* BAl2NP2 [P3m1, #156]: DFT-PBE (remark: doubtful) Hill-averaged shear modulus GH 66.02 GPa, Young's modulus (Voigt–Reuss–Hill average) 164.8 GPa, elastic stiffness coefficient c11 189.8 GPa, elastic stiffness coefficient c12 37.96 GPa, elastic stiffness coefficient c13 63.26 GPa, elastic stiffness coefficient c33 305.3 GPa
* Au: PET-OMat-S (machine-learned potential) Hill-averaged shear modulus GH 2.76 GPa, Young's modulus (Voigt–Reuss–Hill average) 8.22 GPa, elastic stiffness coefficient c11 132.7 GPa, elastic stiffness coefficient c12 130.8 GPa, elastic stiffness coefficient c44 5.35 GPa; vs experiment: shear modulus = 27 GPa (approximate value), Young's modulus = 74.5 GPa (polycrystal, cast), C11 = 186 GPa (fcc, single crystal, 298 K), C12 = 157 GPa (fcc, single crystal, 298 K), C44 = 42 GPa (fcc)
* Ge2Sn4S3Se3 [P2/m, #10]: MACE-MPA-0 (machine-learned potential) Hill-averaged shear modulus GH 23.21 GPa, Young's modulus (Voigt–Reuss–Hill average) 61.14 GPa, νH 0.317, longitudinal sound velocity vl (polycrystalline) 4.031 km/s, vt (polycrystal) 2.086 km/s, Debye temperature derived from elastic moduli 238.6 K
* In4SbAs3 [P-43m]: PET-OMat-S (machine-learned potential) Hill-averaged shear modulus GH 23.02 GPa, Young's modulus (Voigt–Reuss–Hill average) 59.03 GPa, elastic stiffness coefficient c11 65.10 GPa, elastic stiffness coefficient c12 35.13 GPa, elastic stiffness coefficient c44 30.70 GPa, νH 0.282
* InAl2Bi3 [P3m1, #156]: PET-OMat-S (machine-learned potential) Hill-averaged shear modulus GH 17.52 GPa, Young's modulus (Voigt–Reuss–Hill average) 45.03 GPa, elastic stiffness coefficient c11 61.96 GPa, elastic stiffness coefficient c12 23.58 GPa, elastic stiffness coefficient c13 18.75 GPa, elastic stiffness coefficient c33 68.15 GPa
* TiMo2Si2C5 [R3m, #160]: SevenNet-0 (machine-learned potential) Hill-averaged shear modulus GH 36.64 GPa, Young's modulus (Voigt–Reuss–Hill average) 104.1 GPa, elastic stiffness coefficient c11 275.4 GPa, elastic stiffness coefficient c12 162.9 GPa, elastic stiffness coefficient c13 201.2 GPa, elastic stiffness coefficient c33 320.4 GPa
* NiAg [R-3m]: MACE-MPA-0 (machine-learned potential) Hill-averaged shear modulus GH 48.37 GPa, Young's modulus (Voigt–Reuss–Hill average) 128.2 GPa, elastic stiffness coefficient c11 215.3 GPa, elastic stiffness coefficient c12 98.38 GPa, elastic stiffness coefficient c13 69.52 GPa, elastic stiffness coefficient c33 201.6 GPa
* NiPdSi [F-43m, #216]: PET-OMat-S (machine-learned potential) Hill-averaged shear modulus GH 35.30 GPa, Young's modulus (Voigt–Reuss–Hill average) 98.59 GPa, elastic stiffness coefficient c11 190.2 GPa, elastic stiffness coefficient c12 142.5 GPa, elastic stiffness coefficient c44 45.93 GPa, νH 0.396
* ordered InTe0.25Se0.25S0.5 [P3m1, #156]: PET-MAD-S 1.6+D3(BJ) (machine-learned potential) Hill-averaged shear modulus GH 15.17 GPa, Young's modulus (Voigt–Reuss–Hill average) 38.75 GPa, elastic stiffness coefficient c11 66.75 GPa, elastic stiffness coefficient c12 24.10 GPa, elastic stiffness coefficient c13 14.35 GPa, elastic stiffness coefficient c33 36.69 GPa
* ordered CdS0.2Se0.8 [R3m, #160]: Stillinger-Weber (force field) Hill-averaged shear modulus GH 32.99 GPa, Young's modulus (Voigt–Reuss–Hill average) 82.49 GPa, elastic stiffness coefficient c11 101.7 GPa, elastic stiffness coefficient c12 33.40 GPa, elastic stiffness coefficient c13 29.87 GPa, elastic stiffness coefficient c33 105.3 GPa
* Au3Ag3Sn2 [Pmm2, #25]: PET-OMAD-S (machine-learned potential) Hill-averaged shear modulus GH 13.76 GPa, Young's modulus (Voigt–Reuss–Hill average) 39.45 GPa
* ordered Ga0.5Al0.5P0.5Sb0.5 [Pmm2, #25]: DFT-PBEsol Hill-averaged shear modulus GH 37.14 GPa, Young's modulus (Voigt–Reuss–Hill average) 93.83 GPa, νH 0.263, Vickers hardness HV from an empirical formula 5.608 GPa, longitudinal sound velocity vl (polycrystalline) 5.211 km/s
* Mg4CdCoO6 [P-3m1]: PET-OMat-S (machine-learned potential) Hill-averaged shear modulus GH 81.30 GPa, Young's modulus (Voigt–Reuss–Hill average) 205.1 GPa, elastic stiffness coefficient c11 266.0 GPa, elastic stiffness coefficient c12 84.63 GPa, elastic stiffness coefficient c13 74.40 GPa, elastic stiffness coefficient c33 289.6 GPa
* NaIO2Cl2 [Cmcm, #63]: SevenNet-0 (machine-learned potential) Hill-averaged shear modulus GH 5.95 GPa, Young's modulus (Voigt–Reuss–Hill average) 15.17 GPa, νH 0.274, longitudinal sound velocity vl (polycrystalline) 2.532 km/s, vt (polycrystal) 1.413 km/s, Debye temperature derived from elastic moduli 163.6 K
* Ni4TiPbO8 [F-43m, #216]: MACE-MPA-0 (machine-learned potential) (remark: not the ground state) Hill-averaged shear modulus GH 55.73 GPa, Young's modulus (Voigt–Reuss–Hill average) 146.9 GPa, elastic stiffness coefficient c11 190.4 GPa, elastic stiffness coefficient c12 106.6 GPa, elastic stiffness coefficient c44 67.45 GPa, νH 0.318
* ordered CuGa0.25Al1.75 [R3m, #160]: MACE-MPA-0 (machine-learned potential) Hill-averaged shear modulus GH 47.67 GPa, Young's modulus (Voigt–Reuss–Hill average) 122.7 GPa, elastic stiffness coefficient c11 162.5 GPa, elastic stiffness coefficient c12 64.44 GPa, elastic stiffness coefficient c13 61.34 GPa, elastic stiffness coefficient c33 166.5 GPa
* CoFeNi6 [Fm-3m, #225]: PET-OMat-S (machine-learned potential) Hill-averaged shear modulus GH 93.49 GPa, Young's modulus (Voigt–Reuss–Hill average) 236.9 GPa, elastic stiffness coefficient c11 244.7 GPa, elastic stiffness coefficient c12 131.8 GPa, elastic stiffness coefficient c44 131.1 GPa
* V3CN2 [R32, #155]: MACE-MPA-0 (machine-learned potential) Hill-averaged shear modulus GH 133.5 GPa, Young's modulus (Voigt–Reuss–Hill average) 352.8 GPa, elastic stiffness coefficient c11 526.4 GPa, elastic stiffness coefficient c12 222.0 GPa, elastic stiffness coefficient c13 203.8 GPa, elastic stiffness coefficient c33 655.4 GPa
* Zr4CP4 [I4/mmm, #139]: PET-OMAD-S (machine-learned potential) Hill-averaged shear modulus GH 16.95 GPa, Young's modulus (Voigt–Reuss–Hill average) 47.83 GPa, elastic stiffness coefficient c11 167.7 GPa, elastic stiffness coefficient c12 77.66 GPa, elastic stiffness coefficient c13 61.49 GPa, elastic stiffness coefficient c33 103.2 GPa
* ordered Si0.5Ge0.5 [Pmm2, #25]: GFN1-xTB (tight binding) Hill-averaged shear modulus GH 39.83 GPa, Young's modulus (Voigt–Reuss–Hill average) 102.0 GPa, νH 0.281, Vickers hardness HV from an empirical formula 6.015 GPa, longitudinal sound velocity vl (polycrystalline) 6.008 km/s
* ordered BiSbSe1.5Te1.5 [Cm, #8]: PET-OMat-S+D3(BJ) (machine-learned potential) Hill-averaged shear modulus GH 17.21 GPa, Young's modulus (Voigt–Reuss–Hill average) 43.87 GPa, νH 0.274
* SnTi2O6 [C222]: rigid-ion Morse (force field) Hill-averaged shear modulus GH 12.91 GPa, Young's modulus (Voigt–Reuss–Hill average) 36.84 GPa
* CuTlSSe [Pmm2, #25]: DFT-PBEsol Hill-averaged shear modulus GH 19.67 GPa, Young's modulus (Voigt–Reuss–Hill average) 53.34 GPa, νH 0.356, longitudinal sound velocity vl (polycrystalline) 3.619 km/s, vt (polycrystal) 1.713 km/s, Debye temperature derived from elastic moduli 200.4 K
* wurtzite MgSe [P63mc]: DFT-PBE Hill-averaged shear modulus GH 15.88 GPa, Young's modulus (Voigt–Reuss–Hill average) 42.67 GPa, elastic stiffness coefficient c11 68.38 GPa, elastic stiffness coefficient c12 37.40 GPa, elastic stiffness coefficient c13 31.76 GPa
* V2STe2 [P3m1, #156]: MACE-MPA-0 (machine-learned potential) Hill-averaged shear modulus GH 15.21 GPa, Young's modulus (Voigt–Reuss–Hill average) 41.57 GPa, νH 0.366, longitudinal sound velocity vl (polycrystalline) 3.667 km/s, vt (polycrystal) 1.683 km/s, Debye temperature derived from elastic moduli 195.6 K
* TaTi2N3 [P-6m2]: MACE-MPA-0 (machine-learned potential) Hill-averaged shear modulus GH 133.0 GPa, Young's modulus (Voigt–Reuss–Hill average) 349.8 GPa, elastic stiffness coefficient c11 608.9 GPa, elastic stiffness coefficient c12 203.9 GPa, elastic stiffness coefficient c13 125.4 GPa, elastic stiffness coefficient c33 704.2 GPa
* Sb2WO6 [Aea2]: PET-OMAD-S (machine-learned potential) Hill-averaged shear modulus GH 37.25 GPa, Young's modulus (Voigt–Reuss–Hill average) 95.81 GPa, νH 0.286, longitudinal sound velocity vl (polycrystalline) 4.169 km/s, vt (polycrystal) 2.282 km/s, Debye temperature derived from elastic moduli 318.2 K
* h-MgO: PET-MAD-S 1.6 (machine-learned potential) Hill-averaged shear modulus GH 70.96 GPa, Young's modulus (Voigt–Reuss–Hill average) 181.2 GPa, energy relative to the rock-salt phase 60.19 meV/atom; vs experiment: MgO (cubic, Fm-3m): Young's modulus = 300 GPa (polycrystal, 293 K); MgO (periclase, Fm-3m): shear modulus = 129.4 GPa (298 K, Voigt-Reuss-Hill average)
* CoF2 [P4_2/mnm, #136]: DFT-PBE Hill-averaged shear modulus GH 33.13 GPa, Young's modulus (Voigt–Reuss–Hill average) 89.80 GPa, largest single-site spin moment (m_max) 2.590 μB, longitudinal sound velocity vl (polycrystalline) 5.755 km/s; vs experiment: shear modulus = 39.2 GPa (single crystal, Voigt-Reuss-Hill average of measured single-crystal constants), ordered moment = 2.57 μB (for Co, at a low temperature), longitudinal speed of sound = 5.916 km/s (rutile, 298 K, isotropic Hill average from single-crystal elastic constants, ultrasonic pulse)
* alpha-PbO2-type SnO2 [Pbcn, #60]: DFT-r2SCAN Hill-averaged shear modulus GH 91.48 GPa, Young's modulus (Voigt–Reuss–Hill average) 238.1 GPa, energy relative to the rutile phase 16.81 meV/atom; vs experiment: SnO2 (P42/mnm): shear modulus = 101.7 GPa, Young's modulus = 263 GPa (298 K)
* SrBaRu2O6 [Fm-3m]: PET-OMat-S (machine-learned potential) Hill-averaged shear modulus GH 67.23 GPa, Young's modulus (Voigt–Reuss–Hill average) 175.9 GPa, elastic stiffness coefficient c11 238.6 GPa, elastic stiffness coefficient c12 110.0 GPa, elastic stiffness coefficient c44 69.24 GPa, νH 0.308
* Na2CrO2 [Immm, #71]: SevenNet-l3i5 (machine-learned potential) Hill-averaged shear modulus GH 27.45 GPa, Young's modulus (Voigt–Reuss–Hill average) 70.48 GPa, νH 0.284, longitudinal sound velocity vl (polycrystalline) 5.421 km/s, vt (polycrystal) 2.979 km/s, Debye temperature derived from elastic moduli 410.6 K